Computed values

| Formula | Space group | Method | Volume [Å³ per atom] | experiment |
|---|---|---|---|---|
| tetragonal CrF$_{4}$ | P4$_{2}$/mnm | PBE | 16.4 | CrF4 (C2/c): volume = 12.42 Å³/atom (diffraction) |